Computed values

According to r²SCAN+rVV10, Ge2BiGaTe5 in P3m1 (uniaxially strained by +2% along [1-100]) has an a-axis lattice constant of 4.211 Å, a length of lattice vector c of 17.51 Å and a mass density of 6.668 g/cc.

According to PBE, TmCo2Si in Pnma has an a-axis lattice constant of 6.783 Å, a b of 6.441 Å and a length of lattice vector c of 5.314 Å.

At the rev-vdW-DF2 level, CrSiTe3 in R-3 shows an a-axis lattice constant of 6.813 Å, a length of lattice vector c of 20.41 Å, a mass density of 5.621 g/cc and an average nearest-neighbor distance ⟨dNN⟩ of 2.540 Å. As measured, it has a = 6.758 Å (hexagonal) and a density of 5.621 g/cm³ (hexagonal, calculated from X-ray cell).

According to LDA, HfNbV2O8 in P2/m (+4.5% biaxial strain in the (001) plane) has an a-axis lattice constant of 4.818 Å, a b of 3.146 Å, a length of lattice vector c of 8.691 Å, a mass density of 6.318 g/cc, an average nearest-neighbor distance ⟨dNN⟩ of 1.958 Å and a minimum first-shell distance around Hf of 2.058 Å.

According to PBEsol, Ag2S in Cmcm (uniaxially strained by +1.5% along [100]) has an a-axis lattice constant of 4.721 Å, a b of 6.845 Å, a length of lattice vector c of 7.131 Å, a mass density of 7.142 g/cc, an average nearest-neighbor distance ⟨dNN⟩ of 2.424 Å and a minimum first-shell distance around Ag of 2.393 Å. Measurements on unstrained Ag2S (acanthite/argentite) find a density of 7.248 g/cm³.

At the PBEsol level, PbSe in Fm-3m (at p = 4 GPa) shows an a-axis lattice constant of 5.974 Å, a mass density of 8.917 g/cc, an average nearest-neighbor distance ⟨dNN⟩ of 2.987 Å and a mean distance between the selenium site and the 6 closest atoms of 2.987 Å. Experiment gives PbSe (NaCl type, Fm-3m) at ambient pressure a density of 8.274 g/cm³ (300 K). Experiment gives PbSe (cubic, Fm-3m) at ambient pressure a = 6.13 Å.

According to PBE, Pd3Co5Si2Ge2 in Pmm2 (at p = 4.5 GPa) has an a-axis lattice constant of 3.955 Å, a b of 5.210 Å, a length of lattice vector c of 7.187 Å, a mass density of 9.143 g/cc, an average nearest-neighbor distance ⟨dNN⟩ of 2.359 Å and a minimum first-shell distance around Co of 2.201 Å.

At the PBE+D3(BJ) level, Mo3TiSe4Te4 in P3m1 (under biaxial strain of +1% in the (0001) plane) shows an a-axis lattice constant of 3.442 Å, a length of lattice vector c of 26.17 Å, a mass density of 7.187 g/cc, an average nearest-neighbor distance ⟨dNN⟩ of 2.618 Å, a minimum first-shell distance around Se of 2.516 Å and a distance from selenium to the furthest atom in its first coordination sphere of 2.564 Å.

At the rev-vdW-DF2 level, InI3 in P21/c shows an a-axis lattice constant of 9.878 Å, a b of 6.060 Å, a length of lattice vector c of 12.19 Å, a mass density of 4.731 g/cc, an average nearest-neighbor distance ⟨dNN⟩ of 2.743 Å and a β (conventional cell) of 107.5 deg. When it is measured, the density is 4.69 g/cm³ (monoclinic, 298 K).

At the PBE+U level, V3Ba4KO12 in Im-3m shows an a-axis lattice constant of 8.267 Å.

At the PBEsol level, Rh5Y in P6/mmm shows an a-axis lattice constant of 5.149 Å, a length of lattice vector c of 4.269 Å, a mass density of 10.22 g/cc and an average nearest-neighbor distance ⟨dNN⟩ of 2.650 Å. Measurements on it find a = 5.141, c = 4.294 Å (diffraction).

According to PBE, In2ScGaO6 in R3 (-0.8% uniaxial strain along [11-20]) has an a-axis lattice constant of 5.394 Å, a length of lattice vector c of 14.41 Å, a mass density of 6.078 g/cc, an average nearest-neighbor distance ⟨dNN⟩ of 2.044 Å, a minimum first-shell distance around Ga of 1.976 Å and a distance from gallium to the furthest atom in its first coordination sphere of 2.130 Å.

At the PBE level, half-Heusler SnAuMg in F-43m (at p = 3 GPa) shows an a-axis lattice constant of 6.425 Å, a mass density of 8.516 g/cc, an average nearest-neighbor distance ⟨dNN⟩ of 2.782 Å, a minimum first-shell distance around Au of 2.782 Å, a distance from gold to the furthest atom in its first coordination sphere of 2.782 Å and a volume change of -3.891 %. Measurements on SnAuMg (filled zinc blende type, F-43m) at ambient pressure find a = 6.41 Å.

According to PBE, a two-dimensional crystal of AgP2BiSe6 has an a-axis lattice constant of 6.748 Å, an average nearest-neighbor distance ⟨dNN⟩ of 2.348 Å and a vertical distance between the top and bottom atoms of 3.586 Å.

At the PBE level, Pt3NiSi4 in I4mm shows an a-axis lattice constant of 4.791 Å, a length of lattice vector c of 9.843 Å, a mass density of 11.12 g/cc and an average nearest-neighbor distance ⟨dNN⟩ of 2.407 Å.

At the PBEsol level, Co12NbTi3 in Cmmm (at p = 5 GPa) shows an a-axis lattice constant of 7.025 Å, a b of 9.946 Å, a length of lattice vector c of 4.971 Å, a mass density of 9.023 g/cc, an average nearest-neighbor distance ⟨dNN⟩ of 2.467 Å and a minimum first-shell distance around Co of 2.464 Å.

According to PBEsol, InAl3O6 in R3 (+2.4% biaxial strain in the (0001) plane) has an a-axis lattice constant of 5.083 Å, a length of lattice vector c of 13.13 Å, a mass density of 4.947 g/cc, an average nearest-neighbor distance ⟨dNN⟩ of 1.925 Å, a minimum first-shell distance around In of 2.091 Å and a distance from indium to the furthest atom in its first coordination sphere of 2.303 Å.

According to PBE, zeta-Mn2N in Pbcn (-1.2% uniaxial strain along [001]) has an a-axis lattice constant of 4.402 Å, a b of 5.560 Å, a length of lattice vector c of 4.759 Å, a mass density of 7.066 g/cc, an average nearest-neighbor distance ⟨dNN⟩ of 1.920 Å and a minimum first-shell distance around Mn of 1.920 Å. Experiment gives unstrained Mn2N (phase not stated) a density of 6.572 g/cm³ (X-ray density).

At the r2SCAN level, chalcopyrite SnZnSb2 (at p = 4 GPa) shows an a-axis lattice constant of 6.164 Å, a length of lattice vector c of 12.37 Å, a mass density of 6.042 g/cc, an average nearest-neighbor distance ⟨dNN⟩ of 2.626 Å, a minimum first-shell distance around Zn of 2.576 Å and a distance from zinc to the furthest atom in its first coordination sphere of 2.576 Å. Experiment gives SnZnSb2 (chalcopyrite, I-42d) at ambient pressure a = 6.273, c = 12.546 Å (298 K) and a density of 5.752 g/cm³ (X-ray).

According to r2SCAN, Ga4Na9 in Cmcm (at p = 3 GPa) has an a-axis lattice constant of 5.119 Å, a b of 8.869 Å, a length of lattice vector c of 25.91 Å, a mass density of 2.743 g/cc, an average nearest-neighbor distance ⟨dNN⟩ of 2.784 Å and a minimum first-shell distance around Na of 2.876 Å.

At the PBEsol level, a two-dimensional crystal of Sn3CuO4 shows an a-axis lattice constant of 5.351 Å, an average nearest-neighbor distance ⟨dNN⟩ of 2.040 Å, a vertical distance between the top and bottom atoms of 2.392 Å, a minimum first-shell distance around Cu of 1.923 Å and a distance from copper to the furthest atom in its first coordination sphere of 1.923 Å.

According to PBE+D3(BJ), ZrZnI6 in R3 has an a-axis lattice constant of 7.075 Å, a length of lattice vector c of 20.08 Å, a mass density of 5.255 g/cc, an average nearest-neighbor distance ⟨dNN⟩ of 2.846 Å, a minimum first-shell distance around Zn of 2.840 Å and a distance from zinc to the furthest atom in its first coordination sphere of 2.850 Å.

According to PBEsol, LaKSi4 in Pmmm has an a-axis lattice constant of 3.913 Å, a b of 4.407 Å, a length of lattice vector c of 8.511 Å, a mass density of 3.285 g/cc and an average nearest-neighbor distance ⟨dNN⟩ of 2.660 Å.

According to PBEsol, AgLa3 in P63/mmc (at p = 3 GPa) has an a-axis lattice constant of 7.012 Å, a length of lattice vector c of 5.093 Å, a mass density of 8.033 g/cc, an average nearest-neighbor distance ⟨dNN⟩ of 3.179 Å, a minimum first-shell distance around Ag of 3.179 Å and a distance from silver to the furthest atom in its first coordination sphere of 3.508 Å.

According to PBEsol, FeB-type TiSi (under biaxial strain of +0.8% in the (010) plane) has an a-axis lattice constant of 6.504 Å, a b of 3.603 Å, a length of lattice vector c of 5.004 Å, a mass density of 4.303 g/cc, an average nearest-neighbor distance ⟨dNN⟩ of 2.475 Å and a minimum first-shell distance around Si of 2.392 Å. Experiment gives TiSi (Pnma) a = 6.55, b = 3.64, c = 4.99 Å (published cell of synthetic TiSi, on the paper's own axes). Experiment gives unstrained TiSi (Pnma) a density of 4.21 g/cm³ (X-ray).

According to PBEsol, IrCuF8 in Imm2 (-0.75% uniaxial strain along [100]) has an a-axis lattice constant of 6.352 Å, a b of 7.458 Å, a length of lattice vector c of 5.603 Å, a mass density of 5.102 g/cc, an average nearest-neighbor distance ⟨dNN⟩ of 1.840 Å and a minimum first-shell distance around Ir of 1.859 Å.

At the PBEsol level, Sn2TiZrBa4O12 in I4/mmm shows an a-axis lattice constant of 5.818 Å, a length of lattice vector c of 16.39 Å, a mass density of 6.690 g/cc, an average nearest-neighbor distance ⟨dNN⟩ of 2.201 Å, a minimum first-shell distance around Ti of 1.981 Å and a distance from titanium to the furthest atom in its first coordination sphere of 1.996 Å.

According to r2SCAN, Cu4NbTi in Amm2 (under biaxial strain of +0.5% in the (001) plane) has an a-axis lattice constant of 4.391 Å, a b of 8.203 Å, a length of lattice vector c of 4.511 Å, a mass density of 8.074 g/cc, an average nearest-neighbor distance ⟨dNN⟩ of 2.571 Å and a minimum first-shell distance around Cu of 2.547 Å.

At the PBEsol level, TiCuCd2 in P4/mmm (at p = 16 GPa) shows an a-axis lattice constant of 3.913 Å, a length of lattice vector c of 3.966 Å, an average nearest-neighbor distance ⟨dNN⟩ of 2.767 Å and a mean distance between the cadmium site and the 12 closest atoms of 2.779 Å.

At the rev-vdW-DF2 level, CdGe2I6 in P-3m1 (+3% biaxial strain in the (0001) plane) shows an a-axis lattice constant of 4.372 Å, a length of lattice vector c of 20.26 Å, a mass density of 5.047 g/cc, an average nearest-neighbor distance ⟨dNN⟩ of 3.044 Å, a minimum first-shell distance around Ge of 3.046 Å and a distance from germanium to the furthest atom in its first coordination sphere of 3.048 Å.

At the PBE level, A15 V3Ga in Pm-3n (no spin) shows an a-axis lattice constant of 4.797 Å, a mass density of 6.694 g/cc and an average nearest-neighbor distance ⟨dNN⟩ of 2.469 Å. Measurements on V3Ga (A15, Pm-3n) find a = 4.82 Å. Measurements on V3Ga (Pm-3n) find a density of 6.64 g/cm³ (x-ray lattice parameters).

At the PBE+D3(BJ) level, InS in C2/m (under biaxial strain of +0.5% in the (001) plane) shows an a-axis lattice constant of 11.75 Å, a b of 3.993 Å, a length of lattice vector c of 4.194 Å, a mass density of 5.309 g/cc, an average nearest-neighbor distance ⟨dNN⟩ of 2.554 Å and a minimum first-shell distance around In of 2.554 Å. In experiments on unstrained InS (Pnnm), the density is 5.18 g/cm³.